KAl3(SO4)2(OH)6 in R-3m by optB86b-vdW → volume 9.4 Å³/atom; vs lab value: volume = 9.32 Å³/atom (diffraction)